First-principles data

Q: What does optPBE-vdW give for Se8 V1 W3 (No. 25)?
A: The calculated bandgap is 0.00 eV.

Task: estimate the DFT-PBEsol result for Au4 V1 (No. 12) ((001)-plane biaxial strain: -2.4%).
Answer: lattice parameter a 8.851 Å, unit-cell edge length b 3.879 Å, unit-cell parameter c 6.458 Å, crystallographic density Dx 17.27 g cm⁻³, mean nearest-neighbour distance 2.762 Å and shortest V–neighbor distance in the first coordination shell 2.761 Å

Task: estimate the DFT-PBEsol result for GdOCl (gadolinium oxychloride) (No. 129) (-3% [001] uniaxial strain).
Answer: lattice parameter a 3.941 Å, unit-cell parameter c 6.443 Å, crystallographic density Dx 6.928 g cm⁻³, mean nearest-neighbour distance 2.482 Å, shortest Cl–neighbor distance in the first coordination shell 2.912 Å and longest Cl–neighbour distance in the first coordination sphere 3.941 Å
Measurements on unstrained GdOCl (PbFCl type, P4/nmm) find a = 3.95, c = 6.672 Å.

Q: What does DFT-PBEsol give for Cl5 Cs2 Mo1 O1 (No. 107)?
A: The reciprocal of the direction-averaged inverse hole effective mass is 2.554 m_0 and the maximum local spin moment is 0.803 Bohr magnetons.

Task: estimate the DFT-r2SCAN result for Mn3B4 (Immm) (at 16 GPa).
Answer: lattice parameter a 2.900 Å, unit-cell edge length b 2.925 Å, unit-cell parameter c 12.65 Å, crystallographic density Dx 6.440 g cm⁻³, mean nearest-neighbour distance 1.900 Å and shortest Mn–neighbor distance in the first coordination shell 2.118 Å
As measured, Mn3B4 (Immm) has a = 2.96, b = 3.032, c = 12.86 Å (diffraction, on the paper's own axes). As measured, Mn3B4 (Immm) at ambient pressure has a density of 6.12 g/cm³.

Q: What does PET-OMat-S (machine-learned potential) give for Hf1 Mo3 N6 V2 (No. 156)?
A: The volume per atom is 9.9 Å3/atom.

Task: estimate the DFT-PBEsol result for Hf2ZrVMn2Si4 (Cm) (+2.4% uniaxial strain along [010], other dimensions held) (remark: doubtful: the average over energy may be far from the value at the Fermi level itself, and can even change the other way).
Answer: electronic density of states near the Fermi level (within about 0.2 eV) 0.743 states/eV per atom

Task: estimate the PET-OMat-S+D3(BJ) (machine-learned potential) result for C12H6Se6 (No. 15) (6 GPa).
Answer: min. optical phonon freq. at Γ (imag. as negative) 44.45 cm-1